Computed values

BaPbTi2O6 in P4mm by PBE (remark: without LO-TO splitting) => highest zone-center phonon 737 cm⁻¹
tantalum(IV) telluride, free-standing 2D crystal by SCAN => density of states within about 0.2 eV of the Fermi level 0.657 states/eV per atom
K$_2$Pb$_2$PSb in #156 by PET-MAD-S 1.6 (machine-learned potential) => volume 34.5 Å³ per atom
Pb$_5$MgS$_4$Se$_2$ in #38 by LDA (remark: doubtful: it includes the strain energy of another functional's geometry) => formation energy -0.59 eV per atom
HfZr$_3$O$_8$ in #3 by PBE => formation energy -3.46 eV per atom
SnCSi$_6$ in #160 by GFN1-xTB (tight binding) => elastic constant C44 27.51 GPa
H$_2$NiO$_2$ in #164 by r²SCAN+rVV10 => volume 7.4 Å³ per atom; vs observed: volume = 7.80 Å³/atom (293 K, diffraction)
Sc$_2$InN$_3$ in #139, under biaxial strain of -1.5% in the (001) plane by PET-MAD-S 1.6 (machine-learned potential) => volume 11.5 Å³ per atom
beta-trisilicon tetranitride in #176, under biaxial strain of -0.8% in the (0001) plane by PBEsol => lattice constant a 7.564 Å, lattice constant c 2.921 Å, density 3.219 g/cm³, mean distance to the nearest neighbour 1.727 Å, shortest distance from N to its first shell of neighbours 1.723 Å, longest distance from N to its first shell of neighbours 1.736 Å; vs observed: unstrained Si3N4 (P63/m): density = 3.2 g/cm³ (ceramic, hot-pressed, >95% Si3N4); unstrained Si3N4 (β (hP14), P63/m): a = 7.608, c = 2.911 Å
HfWCN in #160, at 10 GPa by r2SCAN => density of states within about 0.2 eV of the Fermi level 0.286 states/eV per atom, mean Fermi velocity 6.807 10⁵ m/s
FeSbS$_2$Te$_2$ in #187 by PBEsol => volume 21.5 Å³ per atom
Hf4ZrSe10 in P-3m1 by optB88-vdW (remark: doubtful: the gap is so narrow that the bands may be inverted) => hole mass (harmonic mean over directions) 0.388 m_e
LuTaO4 in P2/c by PBE (remark: without LO-TO splitting) => highest zone-center phonon 790 cm⁻¹
Sn$_2$GeSi$_5$ in #160 by PET-OMat-S (machine-learned potential) => bulk modulus 64 GPa
InGa2Sb2As in P3m1 by PBEsol => density of states within about 0.2 eV of the Fermi level 0.074 states/eV per atom
SrLaGaO4 in I4mm, +1% uniaxial strain along [110] by PBEsol => lattice constant a 3.857 Å, lattice constant c 12.44 Å, density 6.463 g/cm³, mean distance to the nearest neighbour 2.102 Å, shortest distance from Sr to its first shell of neighbours 2.402 Å, longest distance from Sr to its first shell of neighbours 2.765 Å; vs observed: unstrained SrLaGaO4 (K2NiF4 type, I4/mmm): density = 6.388 g/cm³